Computed values

According to PET-OMat-S (machine-learned potential), hexagonal LaYNi$_{4}$In$_{2}$ [P-6m2] (remark: without LO-TO splitting) has a highest-frequency Γ mode without LO–TO splitting of 202 cm⁻¹.

At the HSE06+D3 level, trigonal Bi$_{4}$P$_{2}$Se$_{3}$ [P-3m1] (remark: without LO-TO splitting) shows a highest-frequency Γ mode without LO–TO splitting of 271 cm⁻¹.

At the PBEsol level, rhombohedral Cd$_{5}$ZnSSe$_{5}$ [R3] (biaxial ε$_{∥}$ = +0.5%, (0001) plane) (remark: without LO-TO splitting) shows a highest-frequency Γ mode without LO–TO splitting of 269 cm⁻¹.

According to MACE-MPA-0 (machine-learned potential), Ni2GaZn [P63/mmc] (remark: without LO-TO splitting) has a highest-frequency Γ mode without LO–TO splitting of 242 cm⁻¹.

At the MACE-MPA-0 (machine-learned potential) level, tetragonal LaPt$_{2}$Zn$_{2}$ [P4/mmm] (remark: without LO-TO splitting) shows a highest-frequency Γ mode without LO–TO splitting of 212 cm⁻¹.

According to PET-OMat-S (machine-learned potential), orthorhombic TiTa$_{2}$Sb [Ama2] (remark: without LO-TO splitting) has a highest-frequency Γ mode without LO–TO splitting of 282 cm⁻¹.

According to HSE06, tetragonal TiPt$_{2}$In [P4/mmm] (remark: without LO-TO splitting) has a highest-frequency Γ mode without LO–TO splitting of 273 cm⁻¹.

According to HSE06, powellite (CaMoO$_{4}$) (biaxial ε$_{∥}$ = -0.5%, (110) plane) (remark: without LO-TO splitting) has a highest-frequency Γ mode without LO–TO splitting of 928 cm⁻¹. As measured, unstrained CaMoO4 (scheelite, I41/a) has a highest zone-centre phonon of 880 cm⁻¹ (powder, Raman).

According to PET-OMat-S (machine-learned potential), Mn2Sn [I4/mmm] (remark: without LO-TO splitting) has a highest-frequency Γ mode without LO–TO splitting of 214 cm⁻¹.

According to rVV10, rhombohedral GaTe [R-3m] ([11-20] axis strained uniaxially by -0.75%) (remark: without LO-TO splitting) has a highest-frequency Γ mode without LO–TO splitting of 267 cm⁻¹. Experimentally, unstrained GaTe (C2/m) has a highest zone-centre phonon of 284 cm⁻¹ (Raman scattering).

At the GFN1-xTB (tight binding) level, tetragonal GaAs [P4$_{2}$/mnm] (remark: without LO-TO splitting) shows a highest-frequency Γ mode without LO–TO splitting of 228 cm⁻¹. In experiments on GaAs (F-43m), the highest zone-centre phonon is 268.2 cm⁻¹ (far-infrared ellipsometry).

At the PET-OMat-S (machine-learned potential) level, monoclinic Cd$_{4}$S$_{2}$SeTe [C2/m] (remark: without LO-TO splitting) shows a highest-frequency Γ mode without LO–TO splitting of 207 cm⁻¹.